Computed values

- Mg3SbN (space group Pm-3m, #221): diffusion Monte Carlo on cohesion (with LDA's fixed nodes, against r2SCAN+rVV10) correction by diffusion Monte Carlo to the cohesive energy -0.29 eV per atom
- Zr2Fe (space group I4/mcm): DFT (r2SCAN) largest atomic moment 2.26 μB, magnetisation 0.32 T, size of the spin polarisation at Fermi level 29 %, lead of parallel spins over the best other order 16 meV per magnetic atom
- K3MnGa2O6(OH)4 (space group P1): DFT (r2SCAN) energy of formation -1.59 eV per atom
- B2 SrTe: r2SCAN+rVV10 volume 33.3 Å³ per atom
- Mn6IrGe (space group Fm-3m, #225): DFT (r2SCAN) (remark: the magnetic order is undecided) largest atomic moment 3.80 μB, magnetisation 0.69 T, size of the spin polarisation at Fermi level 17 %, lead of parallel spins over the best other order -165 meV per magnetic atom
- Hf2Mn3SiH3 (space group R3m, #160), element: Si, hole: whole: r2SCAN, with a whole hole cross-section at the first peak of the Si K edge with a whole hole 0.290 Mb
- Hf4MnCo3 (space group Im-3m, #229): r2SCAN+rVV10 bulk modulus 162 GPa
- Pd4S5 (space group C2/m, #12): r2SCAN+rVV10 density 5.81 g/cm³, cohesive energy 4.05 eV/atom
- WN2 (space group Cm, #8): DFT (r2SCAN) density 9.96 g/cm³, cohesive energy 6.06 eV/atom [measured: WN2 (phase not stated): density 7.7 g/cm³ (298 K)]
- TiMn2 (space group P6_3/mmc, #194): DFT (r2SCAN) volume 14.2 Å³ per atom [measured: volume 13.27 Å³/atom (diffraction)]
- TiGeSi (space group Cmcm): DFT (r2SCAN) density 5.43 g/cm³, energy above competing phases 56 meV/atom, cohesive energy 4.89 eV/atom, states at Fermi level 0.23 per eV per atom
- AgBI4 (space group P-42c, #112): derived from r2SCAN and from the RPA on the volume (on r2SCAN's orbitals) shrinkage by the RPA 5.2 %